## MgZn3S4 in P3m1, neutral missing Zn atom (v_{Zn}) (site 5 of 6), 48-atom cell
DFT (PBEsol) results
remark: doubtful: the moment doesn't fit the electron count, so bands are partly filled on this k-mesh
calculated widest gap near the Fermi level: 1.831 eV
calculated gap between filled and empty levels: 0.000 eV
experimental value: Zn0.75Mg0.25S (alloy, P63mc): band gap 3.95 eV (film, 300 K, optical transmission)